With r2SCAN, we obtain for SrEuMgNbO6 (space group Cm) a V/N of 12.4 Å³ per atom.

With r2SCAN, we obtain for calcium bromide (CaBr2) (space group C2/c) a V/N of 35.5 Å³ per atom. When CaBr2 (Pnnm) is measured, the volume is 32.74 Å³/atom (diffraction).

Calculations on Hg3AsSe4Cl (space group P6_3mc) with rev-vdW-DF2 yield a V/N of 27.2 Å³ per atom.

With r2SCAN+rVV10, we obtain for double perovskite cesium sodium scandium chloride (space group Fm-3m) a V/N of 28.2 Å³ per atom.

With r2SCAN, we obtain for Hf6CoSn2 (space group P-62m) a V/N of 20.5 Å³ per atom.

Calculations on sodium tetrafluoroborate (NaBF4) (space group P3_121) with PBE yield a V/N of 13.0 Å³ per atom. As measured, NaBF4 (Cmcm) has a volume of 12.11 Å³/atom (diffraction).

With r2SCAN+D4, we obtain for TiH2(BH4) (space group Pban) a V/N of 6.2 Å³ per atom.

With r2SCAN, we obtain for BaAl2 (space group Fd-3m) a V/N of 25.6 Å³ per atom.

With PBEsol, we obtain for monoclinic sodium manganese dioxide a V/N of 10.7 Å³ per atom. Measurements on NaMnO2 (C2/m) find a volume of 10.70 Å³/atom (diffraction).

With r2SCAN+rVV10, we obtain for CrThF6 (space group P2/c) a V/N of 14.6 Å³ per atom.

With r2SCAN, we obtain for CuGeSiO5 (space group Imm2) a V/N of 17.2 Å³ per atom.

Calculations on Mg3Pd (space group Pnma) with PBE yield a V/N of 20.3 Å³ per atom. In experiments on Mg3Pd (P63cm), the volume is 19.39 Å³/atom (293 K, diffraction).

Calculations on Cu2MgO4 (space group P4_2/m) with r2SCAN yield a V/N of 11.7 Å³ per atom.

Calculations on lutetium oxyfluoride (LuOF) (space group Pca2_1) with r2SCAN yield a V/N of 12.9 Å³ per atom.

With r2SCAN+U, we obtain for Fe2O2(SO4) (space group R3m) a V/N of 12.4 Å³ per atom.

With r2SCAN, we obtain for sodium tungstate (Na2WO4) (space group Fddd) a V/N of 15.1 Å³ per atom. As measured, Na2WO4 (Fd-3m) has a volume of 13.59 Å³/atom (298 K, diffraction).

Calculations on La2BiO3Br3 (space group Cmme) with r2SCAN yield a V/N of 22.4 Å³ per atom.

Calculations on NaAlVF6 (space group Imma) with r2SCAN yield a V/N of 14.0 Å³ per atom.

With r2SCAN+rVV10, we obtain for Rb2CrF6 (space group P6_3mc) a V/N of 15.6 Å³ per atom. Measurements on Rb2CrF6 (Fm-3m) find a volume of 17.20 Å³/atom (diffraction).

With r2SCAN+rVV10, we obtain for In2ClF (space group P2_1/m) a V/N of 24.4 Å³ per atom.

Calculations on ordered Cs0.25Li0.75F (space group P-62c) with PBE yield a V/N of 16.1 Å³ per atom.

With r2SCAN+D4, we obtain for boron oxyfluoride (BOF) (space group Pbca) a V/N of 9.2 Å³ per atom.

With r2SCAN, we obtain for Mn6RhAl3 (space group R-3m) a V/N of 14.2 Å³ per atom.

Calculations on scheelite-type rubidium periodate with r2SCAN yield a V/N of 19.1 Å³ per atom. In the lab, it shows a volume of 19.04 Å³/atom (diffraction).

With PBE, we obtain for Na2BaSn (space group Pmmn) a V/N of 36.5 Å³ per atom.

With r2SCAN, we obtain for LiEuCl3 (space group Cmcm) a V/N of 22.2 Å³ per atom.

Calculations on Ruddlesden-Popper Sr3Fe2O6 with r2SCAN yield a V/N of 13.7 Å³ per atom.

Calculations on RbNiFeF7 (space group P4mm) with r2SCAN yield a V/N of 14.5 Å³ per atom.

Calculations on LuTaRu2 (space group Fm-3m) with PBE yield a V/N of 17.0 Å³ per atom.

With r2SCAN, we obtain for Na3MgNi4O8 (space group P2/m) a V/N of 9.6 Å³ per atom.

Calculations on Si2CNF (space group Pca2_1) with r2SCAN+rVV10 yield a V/N of 11.4 Å³ per atom.

With r2SCANh, we obtain for Mg3NiS4 (space group Pm-3m) a V/N of 16.8 Å³ per atom.